C2H18N18 (P-1): calculated and measured properties

Volume: calculated: r2SCAN+rVV10 8.28 Å³/atom | experiment: 8.80 Å³/atom (193 K, diffraction)